hybrid DFT (HSE06) predicts that a (010) thin film of YbF3 (approx. thickness 10 Å, H instead of the outermost F) has a calculated band gap E_g of 0.00 eV.
hybrid DFT (HSE06) gives the Pb_Mg[0] defect in PbMgCs2 (space group Cmcm) (cell size N_atoms = 32) (remark: doubtful) a calculated HOMO-LUMO energy gap ΔE_HL of 0.176 eV.
In the lab, undoped TaLaN2O (C2/m) shows a band gap of 1.99 eV (powder, diffuse reflectance). rMS-RPBEl gives the Lu_La defect (8-fold site) in TaLaN2O (space group Pmc2_1) (sublattice concentration 1/8) a calculated widest gap in the density of states around E_F of 1.270 eV and a calculated HOMO-LUMO energy gap ΔE_HL of 1.270 eV.
DFT (r2SCAN) predicts that SnMgPAs (space group Cc) has an effective mass of electrons of 0.13 m0.